Simulation summary

compound; space group; theory; remark; highest optical phonon frequency at Γ [cm^-1]; expt.
copper(II) sulphide; #216; MACE-MPA-0 (machine-learned potential); without LO-TO splitting; 252; CuS (P63/mmc): highest zone-centre phonon = 475 cm⁻¹ (film, Raman spectroscopy)
CGeSi4; #156; PET-OMAD-S (machine-learned potential); without LO-TO splitting; 727; -
HfPdCuGa2; #119; PBEsol; without LO-TO splitting; 299; -
BaSrNi4; Immm; r2SCAN; without LO-TO splitting; 266; -
zircon-type LuVO4; I41/amd; r2SCAN; without LO-TO splitting; 924; highest zone-centre phonon = 900 cm⁻¹ (single crystal, polarized micro-Raman spectroscopy)
rock salt magnesium selenide; #225; r2SCAN; without LO-TO splitting; 184; -
Pd3Zn; Pm-3m; HSE06; without LO-TO splitting; 218; -
PdP2O6; #53; r2SCAN; without LO-TO splitting; 1200; -